crystal, space group, system, lab value, theory, remark, calculated VBM–CBM gap [eV]
W2BiSmO9, "Pnma, #62", r2SCAN-optimized structure, -, HSE06, 4f levels left out, 4.40
Sn2RbBr5, "I4/mcm, #140", lattice parameters and atomic positions from r2SCAN+rVV10, "optical gap 3.2 eV (powder, optical spectroscopy)", HSE06, -, 3.02
ZnEu2BaO5, "Pnma, #62", -, -, B3LYP, -, 3.02
rock salt lead monoselenide, "Fm-3m, #225", -, band gap 0.27 eV (halite), OFR2, -, 0.41
Ho2Ba3P4S16, "Pbcn, #60", r2SCAN-optimized structure, -, PBE0, 4f levels left out, 4.13
In2Li2GeSe6, "Cc, #9", -, band gap 2.3 eV, HSEsol, -, 2.08
ErBiW2O9, Pnma, -, -, B3LYP, 4f levels left out, 4.60
α-aluminium oxide, -, -, band gap 9.0 eV (sapphire), B3LYP, -, 8.41
Ag2KSbS3, "P-1, #2", r2SCAN-optimized structure, -, HSE06, -, 2.61
boron subphosphide (B6P), "R-3m, #166", r2SCAN-optimized structure, "band gap 3.3 eV (300 K, indirect)", evGW0, -, 3.44
barium magnesium tetrafluoride (BaMgF4), "Cmc21, #36", -, optical gap 9.5 eV (absorption onset from transmission and excitation spectra), PBE0, -, 9.93
caesium silver bismuth bromide double perovskite, -, -, band gap 1.96 eV (indirect), revPBE, -, 1.51
α-tricadmium diphosphide, -, -, "band gap 0.55 eV (tetragonal, low (cryogenic) temperature)", r2SCANh, -, 0.84
strontium tetraborate (SrB4O7), "Pmn21, #31", -, "optical gap 10.33 eV (orthorhombic Pmn21, optical absorption edge)", HSEsol, -, 9.19
Pb3BiP3O12, "Cc, #9", -, -, "HSE06, corrected for spin-orbit coupling", -, 4.23
B1 lanthanum monophosphide, -, -, -, rev-vdW-DF2, -, 0.00